DFT results

With HSE06, we obtain for Zn5MgSe6 (space group Cm) a theoretical band gap of 2.48 eV. With PET-MAD-S 1.6 (machine-learned potential), we obtain for InCuAuPd (space group F222) an average volume per atom of 16.0 Å^3/atom. With HSE06, we obtain for ordered Zr0.75Ti0.25Si (space group Cm) a theoretical band gap of 0.00 eV. With vdW-DF-cx, we obtain for FeB2 (space group R-3m) (remark: doubtful: it includes the strain energy of another functional's geometry) a ΔEf of -0.22 eV atom⁻¹. With HSE06, we obtain for SnPtPdSc (space group F-43m) an average volume per atom of 17.5 Å^3/atom. Experiment gives unstrained LuNbO4 (C2/c) a static permittivity of 17.4 (ceramic, microwave frequency (GHz)). Calculations on scheelite lutetium niobate (+1% (001) biaxial strain) with r²SCAN yield a total (electronic + ionic) dielectric constant of 20.1. Calculations on FeMnYSi2 (space group I-4m2) with MS0 yield a density of states N(E) averaged over approximately EF ± 0.4 eV of 0.350 states/eV per atom, a DOS spin polarization near EF of -4.02 % and a highest spin moment of any atom of 2.935 μB. With optB88-vdW, we obtain for SnSi4GeC4 (space group Cm) (remark: doubtful: it includes the strain energy of another functional's geometry) a ΔEf of 0.22 eV atom⁻¹. As measured, unstrained BiCuOS0.5Se0.5 (alloy, P4/nmm) has a band gap of 0.89 eV (infrared diffuse reflectance). With r2SCAN+D3(BJ), we obtain for Bi2Cu2O2SSe (space group P4mm) (under uniaxial strain of +2.4% in the [001] direction, other dimensions fixed) a theoretical band gap of 0.73 eV. Calculations on GaScCO (space group P6_3mc) with r²SCAN yield a crystal density of 4.932 g/cm³, a mean distance to the closest neighbouring atom of 2.013 Å, a length of lattice vector a of 3.285 Å, a length of lattice vector c of 10.28 Å and an average Ga-site bond length (4 nearest neighbors) of 2.015 Å. Calculations on NiNa2O2 (space group P-3m1) with HSE06 yield a magnetic moment of 0.33 μ_B/atom. With PET-OMat-S (machine-learned potential), we obtain for Al3Ir4W (space group P4/mmm) (remark: without LO-TO splitting) an ω_max(Γ) of 422 1/cm.